How well do first-principles methods describe SrAg2 (Imma)?

Volume: calculated: r²SCAN 25.52 Å³/atom; revTPSS 24.85 Å³/atom; MACE-MPA-0 (machine-learned potential) 26.69 Å³/atom; OFR2 24.71 Å³/atom; SevenNet-l3i5 (machine-learned potential) 26.59 Å³/atom; PET-OMAD-S (machine-learned potential) 24.49 Å³/atom; PBE 26.34 Å³/atom; r²SCAN+rVV10 24.94 Å³/atom; PET-OMat-S (machine-learned potential) 26.39 Å³/atom; PBEsol 24.51 Å³/atom | lab: 25.57 Å³/atom (diffraction)